At the PET-OMAD-S (machine-learned potential) level, AlB2-type MoB₂ (under 20 GPa) shows a bulk elastic modulus of 372 GPa. Measurements on MoB2 (P6/mmm) find a bulk modulus of 317 GPa (powder, synchrotron XRD in a diamond anvil cell to 32.1 GPa).